Formula, Space group, Case, measured, Functional, Remark, Result
CoSi₂, "I4/mcm, #140", at 3 GPa, -, optB88-vdW, -, softest optical mode frequency at q = 0 (negative if unstable) 177.7 1/cm
Li2CdI4, C2/m, -, -, PBEsol, -, average volume per atom 32.7 A^3/atom
Pt2Au, Immm, -, -, HSE06, -, calculated band-gap energy 0.00 eV
BaCoF₆, "R3̄m, #166", -, -, PET-OMat-S (machine-learned potential), -, softest optical mode frequency at q = 0 (negative if unstable) 59.51 1/cm
NaLaGeO₄, "P4/nmm, #129", -, -, PBEsol, -, average volume per atom 12.6 A^3/atom
Ba3La2Y2O9, R3, -, -, PBEsol, -, v_t (polycrystal) 2.636 km s⁻¹; Θ_D (elastic) 335.5 K
Ta₄Mo, "I4/m, #87", -, -, PET-OMAD-S (machine-learned potential), -, ΔE_f -0.10 eV per atom
Y₂NiGe, "Amm2, #38", -, -, r2SCAN, -, ΔE_f -0.72 eV per atom
Sn₄S₃O₃, "Cm, #8", -, -, r2SCAN+rVV10, -, electron band mass 0.53 m₀
D022 WNi₃, -, -, -, HSE06, -, average volume per atom 11.5 A^3/atom
RbCl, "R3m, #160", -, RbCl (Fm-3m): volume = 35.63 Å³/atom (diffraction), BLYP, -, average volume per atom 39.7 A^3/atom
LaYBi2, R-3m, -, -, r2SCAN, -, ΔE_f -1.22 eV per atom
In4P2AsSb, P3m1, -, -, PBEsol, -, C44 21.06 GPa; ν_VRH 0.307; Vickers hardness (empirical model) 3.730 GPa; aggregate compressional wave velocity V_P 4.098 km s⁻¹; v_t (polycrystal) 2.164 km s⁻¹; Θ_D (elastic) 236.5 K
Y₂NiAuC, "P4/mmm, #123", -, -, HSE06, -, softest optical mode frequency at q = 0 (negative if unstable) 49.15 1/cm
SrMg₂InSn, "I4mm, #107", -, -, PBEsol, -, average volume per atom 27.3 A^3/atom
anatase TiO2, I41/amd, +1.5% uniaxial strain along [100], "unstrained TiO2 (anatase, I41/amd): highest zone-centre phonon = 639 cm⁻¹ (powder, Raman)", PBEsol, without LO-TO splitting, ω_max(Γ) 616 1/cm
HfNbSiN, "R3m, #160", -, -, PBEsol, -, direction-averaged resistivity scaling figure of merit (ρ_0λ) 15.97 10⁻¹⁶ Ω m²; in-plane ρλ product 14.58 10⁻¹⁶ Ω m²; ρλ along the c-axis 19.71 10⁻¹⁶ Ω m²; ν_VRH 0.358; aggregate compressional wave velocity V_P 5.456 km s⁻¹; v_t (polycrystal) 2.568 km s⁻¹
La₃Lu₃Bi₂O₆, "Cm, #8", -, -, r2SCAN, -, ΔE_f -2.97 eV per atom
Zr₅Li, "P4/mmm, #123", -, -, PBEsol, -, average volume per atom 21.5 A^3/atom
LaCu₄In, "F4̄3m, #216", -, -, HSE06, -, calculated band-gap energy 0.35 eV
TaNbRu₄Pt₂, "I4/mmm, #139", -, -, PBEsol, -, ΔE_f -0.44 eV per atom
Rb₃AgI₄, "Cmmm, #65", -, -, SCAN, -, calculated lowest direct bandgap 3.068 eV
Hg₂Zn₃S₂Te₃, "Imm2, #44", "uniaxially strained by +2% along [100], zero transverse strain", -, PBEsol, without LO-TO splitting, ω_max(Γ) 259 1/cm
TiVGe, "Ima2, #46", -, -, MACE-MPA-0 (machine-learned potential), -, softest optical mode frequency at q = 0 (negative if unstable) 96.64 1/cm